Calculated properties

WTaGeSi3 in P4mm, No. 99 by LDA → density of states at the Fermi level 0.229 states/eV per atom
PdCoTe2Se2 in P2/m, No. 10 by LDA → calculated band gap 0.00 eV
PtS2 in P-3m1 by optB86b-vdW → calculated smallest direct gap 0.698 eV
titanium monoselenide in P63/mmc, No. 194, biaxially strained by +1.2% in the (0001) plane by rev-vdW-DF2 → volume 17.3 Å³/atom [measured: unstrained TiSe (P63/mmc): volume = 17.06 Å³/atom (diffraction)]
2H-niobium disulfide in P63/mmc, No. 194, under 4 GPa pressure by PBE+D3(BJ) → volume 17.6 Å³/atom
NaPbSi in P63/mmc, No. 194 by PET-MAD-S 1.6 (machine-learned potential) → shear modulus (Hill average) 10.67 GPa, Young's modulus (Hill average) 29.32 GPa, elastic constant C11 54.61 GPa, elastic constant C12 48.11 GPa, elastic constant C13 18.78 GPa, elastic constant C33 68.57 GPa
LiBaTiH6 in F-43m by PET-OMat-S (machine-learned potential) → volume 14.0 Å³/atom
ordered Zr0.2Ti0.8N in R-3m, No. 166, biaxially strained by -0.8% in the (0001) plane by GFN1-xTB (tight binding) → energy relative to the unstrained cell 1.450 meV/atom, mean in-plane stress, positive in tension -3.873 GPa
NbBGe2 in R3m, No. 160, under 20 GPa pressure by PBEsol → lattice constant a 3.061 Å, lattice constant c 19.70 Å, density 7.759 g/cm³, mean distance to the nearest neighbour 2.291 Å, shortest distance from B to its first shell of neighbours 2.137 Å, longest distance from B to its first shell of neighbours 2.222 Å
WSSe, sheet by GFN1-xTB (tight binding) → calculated band gap 2.13 eV
half-Heusler ScNiSb in F-43m by PBEsol → shear modulus (Hill average) 73.09 GPa, Young's modulus (Hill average) 180.3 GPa, elastic constant C11 215.5 GPa, elastic constant C12 61.38 GPa, elastic constant C44 70.56 GPa
ordered CdS0.2Se0.8 in R3m, No. 160 by PET-OMat-S (machine-learned potential) → volume 29.1 Å³/atom
CrW2CN2 in Amm2 by PBEsol → formation energy -0.44 eV/atom
Mo3CrCN3 in Pm, No. 6 by PBEsol → density of states within about 0.2 eV of the Fermi level 0.521 states/eV per atom
Zn2STe in P3m1 by revPBE+U (remark: without LO-TO splitting) → highest zone-center phonon 272 cm-1
MnCoS in F-43m, No. 216 by LDA → density of states within about 0.2 eV of the Fermi level 0.617 states/eV per atom, mean Fermi velocity 2.481 10⁵ m/s, spin polarisation near the Fermi level 97.94 %, largest spin moment on one atom 3.058 μB
ordered Mn3In0.5Ga0.5C in P4/mmm, No. 123, biaxially strained by -3% in the (001) plane by AM05 → magnetic moment 0.96 μB/atom
LiCa4GaAs4 in Cm, +1.6% uniaxial strain along [001] by PBE → calculated smallest direct gap 0.260 eV
Li2Mn9O19 in C2/m by PBE+U → largest spin moment on one atom 3.430 μB
TaW7 in C2/m, No. 12, biaxially strained by -1.5% in the (001) plane by GFN1-xTB (tight binding) → energy relative to the unstrained cell 16.14 meV/atom, mean in-plane stress, positive in tension -11.00 GPa
BaSrTi2O6 in Fm-3m, +1.5% uniaxial strain along [111] by PBEsol → lattice constant a 7.886 Å, density 5.644 g/cm³, mean distance to the nearest neighbour 2.131 Å, shortest distance from Ba to its first shell of neighbours 2.771 Å, longest distance from Ba to its first shell of neighbours 2.805 Å, mean transverse strain -0.337 %
Fe6CoNi in P4/mmm, No. 123 by EAM (force field) (remark: without LO-TO splitting) → highest zone-center phonon 315 cm-1
Bi2SiO5 in Cmc21 by SevenNet-l3i5 (machine-learned potential) → formation energy -1.84 eV/atom
Hf2ZrNbO8 in Pmm2, No. 25, biaxially strained by +2% in the (001) plane by revPBE (remark: doubtful: the average over energy may be far from the value at the Fermi level itself, and can even change the other way) → density of states within about 0.4 eV of the Fermi level 0.250 states/eV per atom
PtSn4 in Ccce, +1.5% biaxial strain in the (001) plane by rev-vdW-DF2 → mean in-plane stress, positive in tension 1.646 GPa
ordered Mg0.25Zn0.25Cd0.5F2 in Immm, No. 71 by HSE06@PBE → calculated band gap 5.74 eV
ordered Hf0.5Zr0.25Ti0.25O2 in R3m, No. 160 by r²SCAN → lattice constant a 3.555 Å, lattice constant c 34.36 Å, density 8.267 g/cm³, mean distance to the nearest neighbour 2.131 Å
ZrGe2SiO8 in C2/m, No. 12 by PBE (remark: doubtful: it includes the strain energy of another functional's geometry) → formation energy -2.21 eV/atom
copper indium telluride in C2/m, No. 12 by PBE → formation energy -0.12 eV/atom [measured: CuInTe2 (I-42d): formation enthalpy = -107.1 kJ/mol]
Pt5PdGe2Si in Amm2, No. 38, biaxially strained by +1.6% in the (001) plane by MACE-MPA-0 (machine-learned potential) → volume 15.5 Å³/atom
ScB3N4 in Pm, No. 6 by rev-vdW-DF2 → volume 8.2 Å³/atom
Mn2FeNi in P4/mmm, No. 123, -0.75% [110] uniaxial strain by MEAM (force field) → energy relative to the unstrained cell 0.308 meV/atom, uniaxial stress, positive in tension -1.073 GPa